First-principles data

Calculations on Zn2AsF (R3m) with SevenNet-l3i5 (machine-learned potential) (remark: without LO-TO splitting) yield a highest zone-center phonon frequency of 305 cm⁻¹.

With Stillinger-Weber (force field), we obtain for wurtzite CdSe (-1.5% axial strain in the [11-20] direction) (remark: without LO-TO splitting) a highest zone-center phonon frequency of 262 cm⁻¹.

With PBE+D3(BJ), we obtain for rutile SnO2 (remark: without LO-TO splitting) a highest zone-center phonon frequency of 712 cm⁻¹. When SnO2 (P42/mnm) is measured, the highest zone-centre phonon is 779.5 cm⁻¹ (rutile, powder, 80 K, Raman spectroscopy).

With GFN1-xTB (tight binding), we obtain for wurtzite GaP (P6_3mc) (-1% axial strain in the [11-20] direction) (remark: without LO-TO splitting) a highest zone-center phonon frequency of 315 cm⁻¹. Measurements on unstrained GaP (F-43m) find a highest zone-centre phonon of 364.2 cm⁻¹ (far-infrared ellipsometry).

Calculations on WC-type NbN (P-6m2) (+1% biaxial strain in the (0001) plane) with PET-MAD-S 1.6 (machine-learned potential) (remark: without LO-TO splitting) yield a highest zone-center phonon frequency of 505 cm⁻¹.

Calculations on wurtzite InAs (P6_3mc) with GFN1-xTB (tight binding) (remark: without LO-TO splitting) yield a highest zone-center phonon frequency of 233 cm⁻¹. Experimentally, InAs (P63mc) has a highest zone-centre phonon of 217.2 cm⁻¹ (nanostructure, 78 K, Raman scattering).

Calculations on RuMoS5 (I4mm) with PET-OMat-S (machine-learned potential) (remark: without LO-TO splitting) yield a highest zone-center phonon frequency of 523 cm⁻¹.

With GGA-PBEsol, we obtain for Ge2Si (I-4m2) (biaxial ε∥ = -1%, (001) plane) (remark: without LO-TO splitting) a highest zone-center phonon frequency of 407 cm⁻¹.

Calculations on ordered AlAs0.5Sb0.5 (R3m) (sheared by +3% between the [1-100] and [0001] axes) with PBE+D3(BJ) (remark: without LO-TO splitting) yield a highest zone-center phonon frequency of 362 cm⁻¹.

Calculations on LaNbO4 (P-4m2) (on the lattice of LuNbO4) with PET-OMAD-S (machine-learned potential) (remark: without LO-TO splitting) yield a highest zone-center phonon frequency of 714 cm⁻¹. Experimentally, LaNbO4 (C2/c) has a highest zone-centre phonon of 803 cm⁻¹ (at room temperature, by Raman spectroscopy, on a polycrystal).

Calculations on Ti3NbN4 (P4/mmm) with SevenNet-l3i5 (machine-learned potential) (remark: without LO-TO splitting) yield a highest zone-center phonon frequency of 556 cm⁻¹.

With rev-vdW-DF2, we obtain for SnGe4SSe4 (C2/m) (remark: without LO-TO splitting) a highest zone-center phonon frequency of 177 cm⁻¹.

With GGA-PBEsol, we obtain for B20 CoSi (P213) (+1.5% biaxial strain in the (111) plane) (remark: without LO-TO splitting) a highest zone-center phonon frequency of 446 cm⁻¹. When unstrained CoSi (P213) is measured, the highest zone-centre phonon is 420 cm⁻¹ (single crystal, infrared reflectivity).

Calculations on CdHF (F-43m) with PET-OMat-S (machine-learned potential) (remark: without LO-TO splitting) yield a highest zone-center phonon frequency of 525 cm⁻¹.

With PET-OMAD-S (machine-learned potential), we obtain for TiN (Fm-3m) (on the lattice of ZrN) (remark: without LO-TO splitting) a highest zone-center phonon frequency of 321 cm⁻¹.

Calculations on AuCu3-type LaPd3 (biaxial ε∥ = -2%, (001) plane) with PET-MAD-S 1.6 (machine-learned potential) (remark: without LO-TO splitting) yield a highest zone-center phonon frequency of 161 cm⁻¹.

With SevenNet-0 (machine-learned potential), we obtain for LuY2O4Cl (P4/mmm) (remark: without LO-TO splitting) a highest zone-center phonon frequency of 556 cm⁻¹.

Calculations on paraguanajuatite (Bi2Se3) with GFN1-xTB (tight binding) (remark: without LO-TO splitting) yield a highest zone-center phonon frequency of 208 cm⁻¹. When Bi2Se3 (R-3m) is measured, the highest zone-centre phonon is 180 cm⁻¹ (bulk A1g(2) mode, cooled in He-flow cryostat, Raman scattering).

Calculations on LaTiAl2O6 (P4/mmm) with MACE-MPA-0 (machine-learned potential) (remark: without LO-TO splitting) yield a highest zone-center phonon frequency of 889 cm⁻¹.

With SevenNet-0 (machine-learned potential), we obtain for Cd4S2SeTe (Pmmm) (remark: without LO-TO splitting) a highest zone-center phonon frequency of 219 cm⁻¹.

With MACE-MPA-0 (machine-learned potential), we obtain for AgCuSnBi (P3m1) (remark: without LO-TO splitting) a highest zone-center phonon frequency of 149 cm⁻¹.

With SevenNet-l3i5 (machine-learned potential), we obtain for Pb3Si5 (C222) (remark: without LO-TO splitting) a highest zone-center phonon frequency of 347 cm⁻¹.

Calculations on PbZnSeTe (R3m) with r2SCAN meta-GGA (remark: without LO-TO splitting) yield a highest zone-center phonon frequency of 183 cm⁻¹.

Calculations on CaAu2ZrS4 (Pc) with SevenNet-l3i5 (machine-learned potential) (remark: without LO-TO splitting) yield a highest zone-center phonon frequency of 357 cm⁻¹.